Simulation summary

D019 Mg0.75Cd0.25
functional: AM05
volume: 21.3 Å3/atom

KY(TeO3)2 (Pnma)
functional: r2SCAN+D3
volume: 17.0 Å3/atom
experiment: volume = 17.39 Å³/atom (298 K, diffraction)

Hf3Si2 (P4/mbm)
functional: r2SCAN+D3
volume: 17.7 Å3/atom

RbPSe6 (Pca21)
functional: BLYP
remark: it relaxed far from the starting structure
volume: 57.9 Å3/atom
experiment: volume = 28.92 Å³/atom (293 K, diffraction)

hcp Cd
functional: BLYP
volume: 27.3 Å3/atom
experiment: volume = 21.59 Å³/atom (diffraction)

Sm2Mn3Sb4S12 (C2/m)
functional: r2SCAN+D3
remark: D3 may have made this false
volume: 21.5 Å3/atom
experiment: volume = 22.05 Å³/atom (293 K, diffraction)

cubic ZrW2O8 (P213)
functional: r2SCAN+rVV10
volume: 17.6 Å3/atom
experiment: volume = 17.44 Å³/atom (diffraction)

ReB4 (P63/mmc)
functional: PBE+D3
volume: 7.9 Å3/atom

CdI2-type TiCl2 (P-3m1)
functional: r2SCAN0
volume: 24.3 Å3/atom

A15 Mo3Ga (Pm-3n)
functional: r2SCANh
volume: 14.9 Å3/atom
experiment: volume = 15.06 Å³/atom (40 K, diffraction)

Ruddlesden-Popper Ba3Zr2S7 (P42/mnm)
functional: revPBE+D3
volume: 26.1 Å3/atom
experiment: volume = 26.32 Å³/atom (153 K, diffraction)

rutile TiO2 (P42/mnm)
functional: HSEsol
volume: 10.1 Å3/atom
experiment: volume = 10.41 Å³/atom (diffraction)